Formula	Space group	System	Method	Remark	Result	observed
NaSn2As2	R-3m	-	optB86b-vdW	-	average volume per atom 25.9 Å3/atom	volume 25.55 Å³/atom (diffraction)
orthorhombic Sr₂AuGe₃	Fmmm	-	PBEsol, harmonic	-	lowest non-acoustic phonon frequency at Γ using the PBEsol functional (negative values denote imaginary modes) -49 cm^-1; highest zone-centre vibrational frequency in PBEsol neglecting LO–TO splitting 256 cm^-1; PBEsol-calculated frequency of the lowest-lying cell-doubling phonon (negative for an unstable mode) -48 cm^-1; PBEsol frequency of the most unstable phonon mode (negative, or 0 if no mode is unstable) -49 cm^-1; maximum phonon frequency (PBEsol) 262 cm^-1	-
rhombohedral lutetium carbodiimide (Lu₂(CN₂)₃)	R3̄c	-	HSE06 hybrid DFT	-	computed minimum direct band gap 5.50 eV	-
cubic Na3SbSe4	I-43m	-	HSEsol	-	optical permittivity ε_opt 5.24; frequency of the lowest-lying optic mode at the zone centre 60 cm^-1; highest zone-centre phonon wavenumber with the longitudinal-optical (LO) correction 276 cm^-1	-
orthorhombic NaZn₂AlS₄	Pmn2₁	-	r²SCAN+rVV10	-	average volume per atom 21.0 Å3/atom	-
orthorhombic BaPd₅Ge₃	Cmcm	-	linear response in r²SCAN	-	λ_ep (r2SCAN) 0.41	-
LiIn5O8	F-43m	-	HSE06 hybrid DFT	-	heat of formation -1.62 eV per atom	-
chalcopyrite zinc silicon arsenide	-	temperature: 600, bands: hse06, carriers: holes, doping: 19	r²SCAN's bands fitted to HSE06's (without spin-orbit coupling)	-	HSE06 band gap of the band structure used 1.77 eV	-
PtSnSe	P213	-	HSE06 hybrid DFT	-	computed energy gap 0.79 eV	-
tetragonal Y₄TaN₅	I4	(130) facet	r2SCAN meta-GGA	-	E_vac − E_F 1.67 eV	-
orthorhombic La₄SiO₂	Cmcm	-	r2SCAN meta-GGA	the magnetic order is undecided	largest atomic magnetic moment 0.10 μ_B; volume magnetization μ_0M 0.00 T; absolute DOS spin polarization at E_F 0.00 %	-
Cs3PdF5	P4/mbm	-	r²SCAN+rVV10	-	average volume per atom 22.1 Å3/atom	-
orthorhombic Y₂Ge	Pnma	(201) facet	r²SCAN+rVV10	-	E_vac − E_F 3.42 eV	-
cubic YPd₃Se₄	Pm3̄n	-	r2SCAN meta-GGA	-	modulus of rigidity 21 GPa; Young's modulus E 58 GPa	-
tetragonal CeIrAl₄Si₂	P4/mmm	(103) facet	r2SCAN meta-GGA	-	E_surf 1.29 J m-2	-
monoclinic Cu₂MgIn₂S₅	Cm	(312) facet	r²SCAN+rVV10	-	E_surf 0.69 J m-2	-